First-principles data

MgRh5P [P4/mmm] by SevenNet-l3i5 (machine-learned potential) => B0 195 GPa
SnIn₄Te₇ [P3̄m1, #164] by vdW-DF2 => average volume per atom 36.4 Å^3/atom
MgCd₂Zn₃Te₆ [Cm, #8], under biaxial strain of -1.5% in the (010) plane by HSE06 => calculated electronic band gap 1.86 eV
Si3Ge2Sn [I-4m2] by r2SCAN => lattice parameter a 4.015 Å, lattice parameter c 17.18 Å, density 4.175 g/cm³, mean NN distance 2.437 Å
B2 PuSe by HSEsol => calculated electronic band gap 0.00 eV
RbGaHf₂O₆ [P4/mmm, #123] by PBEsol => lowest zone-centre optic mode frequency (negative when imaginary) 75.05 1/cm, average high-frequency dielectric constant 4.190, static refractive index n(0) averaged over directions 2.047
La₂Ni₂O₅ [C2/c, #15], at 2 GPa by PBEsol (remark: doubtful) => average volume per atom 11.9 Å^3/atom
MnCo₃ [P6̄m2, #187], at the lattice parameters of WCo₃ by HSE06 => net magnetization 2.44 μB/atom; vs experiment: unstrained Co0.75Mn0.25 (alloy, Fm-3m): saturation moment per atom = 0.5 μB (magnetisation)
Cs2NaYbCl6 [Fm-3m], +1.2% biaxial strain in the (001) plane by HSE06 => density 3.552 g/cm³, mean NN distance 2.847 Å, shortest Cl–neighbor distance in the first coordination shell 2.577 Å, maximum distance from Cl to its first-shell neighbors 2.846 Å, out-of-plane strain normal to (001) -0.655 %
Pt₂Ni₂GeSi [P4mm, #99] by RPA@PBEsol (remark: doubtful: it includes the strain energy of another functional's geometry) => formation energy -0.47 eV per atom
K₂CuAuI₆ [I4/mmm, #139] by vdW-DF-C09 (remark: doubtful: the gap is so narrow that the bands may be crossed or inverted) => calculated lowest direct band-gap energy E_dir 0.117 eV
Fe₃Ir [Immm, #71] by vdW-DF-C09 => net magnetization 2.20 μB/atom
MgCd₃Ga₅ [Fmm2, #42], strained +3.6% in shear between [100] and [001] by HSEsol => calculated electronic band gap 0.00 eV
Au2ZnSiS3Se [Cm] by PBEsol (remark: doubtful: it relaxed to a cell whose proportions differ from the given one's by over 8%) => formation energy -0.30 eV per atom
Co2Pd4Ni3 [C2/m] by PBEsol => density 10.67 g/cm³, mean NN distance 2.497 Å, lattice parameter a 13.45 Å, cell parameter along the b axis 2.632 Å, lattice parameter c 7.060 Å, conventional-cell β 116.3 °
Cs₄Mg₂Cd₂Sb₃As [Fmm2, #42], at 0.5 GPa by WC => calculated electronic band gap 0.34 eV
CaLaRu₄Ge₄ [P4/mmm, #123] by PBEsol => B0 123 GPa
InSbF₆ [R3̄, #148] by rSCAN => average electron effective mass 0.82 m₀
Fe₂CoPt [P6̄m2, #187] by MACE-MPA-0 (machine-learned potential) => average volume per atom 13.1 Å^3/atom
Cd7HgSeTe7 [R3m] by Stillinger-Weber (force field) => B0 44 GPa
GdYP₂ [R3̄m, #166], under biaxial strain of +1.2% in the (0001) plane by r2SCAN => calculated electronic band gap 0.00 eV
Sr₂MgS₃ [P3̄m1, #164] by PET-OMAD-S (machine-learned potential) => formation energy -1.92 eV per atom
Co₃Pt₂PdNi₂ [Pmmm, #47], +2.4% [001] uniaxial strain by MS1 => average DOS within approximately ±0.2 eV of the Fermi level 0.676 states/eV per atom, spin polarization near the Fermi level -44.54 %, maximum local spin moment 2.084 μ_B
Mg₂Pb₂S₂TeSe [Pm, #6] by PET-OMat-S (machine-learned potential) => formation energy -0.81 eV per atom
Ti₃ZrC₃ [Cmcm, #63] by PBEsol => average DOS within approximately ±0.4 eV of the Fermi level 0.440 states/eV per atom, Voigt–Reuss–Hill shear modulus 136.5 GPa, modulus of elasticity (Hill average) 335.7 GPa, νH 0.230, polycrystalline longitudinal sound velocity 8.511 km/s, transverse elastic wave velocity in the polycrystal 5.040 km/s
NaBiSn₂O₆ [C2/m, #12] by HSE06 => average electron effective mass 0.57 m₀
Zn₃Ga₂Se₆ [R3, #146], under biaxial strain of -1% in the (101̄0) plane by PBEsol => calculated lowest direct band-gap energy E_dir 1.186 eV
FeSn₂ [Fddd, #70], AFM, alternating (001) planes by PBEsol => net magnetization 0.00 μB/atom
Zr₃NbAl₂C₂ [P3̄m1, #164], 0% unlike-species pairs, P3̄m1 ordering by MACE-MPA-0 (machine-learned potential) => relative energy E_rel (reference: P3m1 ordering) 6.743 meV atom⁻¹
ZrTi₃Te₈ [R3̄m, #166] by r²SCAN+D3(BJ) => Voigt–Reuss–Hill shear modulus 14.20 GPa, modulus of elasticity (Hill average) 36.36 GPa, C11 74.36 GPa, C12 17.95 GPa, C13 11.27 GPa, C33 35.96 GPa
Sc₂S₃ [Fddd, #70], at 1.5 GPa by PET-OMat-S (machine-learned potential) => average volume per atom 21.0 Å^3/atom
CrFe₃ [P6̄m2, #187] by PET-OMat-S (machine-learned potential) => Voigt–Reuss–Hill shear modulus 95.08 GPa, modulus of elasticity (Hill average) 242.9 GPa, energy per atom referenced to the R3̄m structure 65.22 meV atom⁻¹, νH 0.277, polycrystalline longitudinal sound velocity 5.987 km/s, transverse elastic wave velocity in the polycrystal 3.323 km/s